Zn₂LiNi₂Ca [P3̄m1, #164]
functional: hybrid DFT (HSE06)
volume: 16.7 Å³/atom

In2NP [P3m1]
functional: rSCAN
volume: 20.2 Å³/atom

rhombohedral GeTe, under 2 GPa pressure
functional: PET-MAD-S 1.6 (machine-learned potential)
volume: 26.3 Å³/atom
measured: GeTe (Fm-3m) at ambient pressure: volume = 26.81 Å³/atom (diffraction)

AuV₂ [C2/m, #12], -0.8% uniaxial strain parallel to [001]
functional: PET-OMat-S (machine-learned potential)
volume: 14.9 Å³/atom

HfZrCu4 [F-43m]
functional: vdW-DF
volume: 15.8 Å³/atom

Au₅Nb [Cmmm, #65], -0.8% uniaxial strain parallel to [001]
functional: DFT (PBEsol)
volume: 17.1 Å³/atom

SnGe₃Si₆ [Imm2, #44], (100) in-plane biaxial strain of -3%
functional: hybrid DFT (HSE06)
volume: 21.2 Å³/atom

ZrZnCuIn [F-43m]
functional: DFT (PBEsol)
volume: 16.7 Å³/atom

HgAu₂SiS₂Se₂ [Fmm2, #42]
functional: DFT (LDA)
volume: 22.6 Å³/atom

MgSnSe₂ [P6₃mc, #186], -0.8% uniaxial strain parallel to [11̄00]
functional: r²SCAN+rVV10
volume: 28.1 Å³/atom

TaMo3 [Fm-3m]
functional: rMS-RPBEl
volume: 16.1 Å³/atom

Sn₂HgMgAs₃P [P1, #1], (001) in-plane biaxial strain of +0.75%
functional: DFT (r2SCAN)
volume: 27.5 Å³/atom

Zn₄SeTe₃ [R3m, #160]
functional: PBEsol+D3(BJ)+U
volume: 25.0 Å³/atom

AgAlS2 [P3m1]
functional: MACE-MPA-0 (machine-learned potential)
volume: 18.8 Å³/atom
measured: volume = 18.14 Å³/atom (diffraction)

Al₂InCu₃ [P4/mmm, #123]
functional: HSE12s
volume: 14.9 Å³/atom

Ru₂Ge₃ [P4̄c2, #116], under 6 GPa pressure
functional: hybrid DFT (HSE06)
volume: 14.6 Å³/atom
measured: Ru2Ge3 (P-4c2) at ambient pressure: volume = 14.76 Å³/atom (diffraction)

Zn₃FeZr₂ [R3̄m, #166]
functional: MACE-MPA-0 (machine-learned potential)
volume: 16.1 Å³/atom

SrCo3AlGa [P63/mmc]
functional: SevenNet-0 (machine-learned potential)
volume: 16.0 Å³/atom

stannite-type SnHgCu₂Te₄, (001) in-plane biaxial strain of +0.75%
functional: r²SCAN0
volume: 30.1 Å³/atom

Ni₂CoSc₃ [P4/mmm, #123]
functional: SevenNet-0 (machine-learned potential)
volume: 15.6 Å³/atom

NbPd2 [Immm]
functional: DFT (LDA)
volume: 14.9 Å³/atom

ZnLiZr₂Sc₈ [I4/mmm, #139]
functional: r²SCAN+SOC
volume: 22.8 Å³/atom

FeSi [Pm3̄m, #221], (111) in-plane biaxial strain of +1%
functional: PET-MAD-S 1.6 (machine-learned potential)
volume: 10.2 Å³/atom

Ba₄Ge₃O₁₀ [I4/mmm, #139], -0.75% uniaxial strain parallel to [110]
functional: optPBE-vdW
volume: 13.6 Å³/atom

Ca₄AsSeSCl [I4̄m2, #119], +1% uniaxial strain parallel to [100]
functional: PET-MAD-S 1.6 (machine-learned potential)
volume: 25.5 Å³/atom

Sc2O2S [P-3m1], -1.5% biaxial strain in the (0001) plane
functional: DFT (PBEsol)
volume: 13.0 Å³/atom
measured: unstrained Sc2O2S (P63/mmc): volume = 13.43 Å³/atom (diffraction)

ZnSr₂Te₂F₂ [P4̄m2, #115], (100) in-plane biaxial strain of +3.6%
functional: DFT (LDA)
volume: 23.8 Å³/atom

B2 CoGa [Pm-3m]
functional: DFT (r2SCAN)
volume: 11.5 Å³/atom
measured: volume = 11.92 Å³/atom (diffraction)

HgTe [F-43m]
functional: DFT (LDA)
volume: 33.6 Å³/atom
measured: volume = 33.85 Å³/atom (diffraction)

Li6NCl3 [P-3m1]
functional: MACE-MPA-0 (machine-learned potential)
volume: 14.3 Å³/atom

AlPS4 [I-4], -3% biaxial strain in the (001) plane
functional: r²SCAN+D4
volume: 21.5 Å³/atom
measured: unstrained AlPS4 (P222): volume = 23.99 Å³/atom (diffraction)

wurtzite CdS, +1% uniaxial strain parallel to [0001]
functional: MACE-MPA-0 (machine-learned potential)
volume: 26.4 Å³/atom
measured: unstrained CdS (P63mc): volume = 25.12 Å³/atom (diffraction)